Computed values

crystal & symmetry & system & functional & remark & result & observed \\
\hline
trigonal Al1 Ga7 S3 Se5 & P3m1, #156 & Ge incorporated on the Ga sublattice ($\mathrm{Ge_{Ga}}$) (site 4 of 7), 1 in 21 & HSE06+D3(BJ) & - & calculated widest DOS gap near the Fermi level E$_F$ 0.622 eV; calculated energy of the lowest unoccupied state relative to the highest occupied state 0.231 eV; largest atomic spin magnetic moment 0.173 Bohr magnetons & - \\
Ba2TiOF6 & Cc & Cl substituting for F (site 2 of 6), 1 in 24 & r2SCAN meta-GGA & - & calculated widest DOS gap near the Fermi level E$_F$ 4.029 eV; calculated energy of the lowest unoccupied state relative to the highest occupied state 4.029 eV & - \\
stishovite (SiO$_2$) & P4$_2$/mnm, #136 & As incorporated on the Si sublattice ($\mathrm{As_{Si}}$), 1 in 8 & HSE06 hybrid DFT & doubtful: a missing or small moment may come from starting with too little spin, or none & calculated widest DOS gap near the Fermi level E$_F$ 3.183 eV; calculated energy of the lowest unoccupied state relative to the highest occupied state 0.000 eV; net magnetic moment of the simulation cell (spin only) 0.000 Bohr magnetons; largest atomic spin magnetic moment 0.000 Bohr magnetons & undoped SiO2 (P42/mnm): optical gap = 8.75 eV (single crystal, 290 K, optical absorption threshold) \\
MgSn3Zn2O6 & Cm & neutral Mg-on-Zn antisite (site 1 of 2), 24-atom cell & DD-RSH-CAM & - & calculated widest DOS gap near the Fermi level E$_F$ 4.002 eV; calculated energy of the lowest unoccupied state relative to the highest occupied state 4.002 eV & - \\